First-principles data

Within HSE06 hybrid DFT, Pb<sub>2</sub>SSe (space group R-3m) is found to have a calculated minimum direct band gap of 0.932 eV. As measured, PbS0.5Se0.5 (alloy, Fm-3m) has a band gap of 0.33 eV (300 K).
chalcopyrite LiAlTe<sub>2</sub> (constrained to the LiGaTe<sub>2</sub> lattice) was studied in MS2, where its calculated minimum direct band gap equals 2.802 eV.
Within GGA-PBEsol, YSc<sub>2</sub>AlN<sub>4</sub> (space group I4/mmm) (uniaxially strained by +3% along [100]) is found to have a calculated minimum direct band gap of 0.240 eV.
Within TPSS, Zn<sub>10</sub>SSe<sub>8</sub>Te (space group Cm) (under biaxial strain of -3% in the (001) plane) is found to have a calculated minimum direct band gap of 1.092 eV.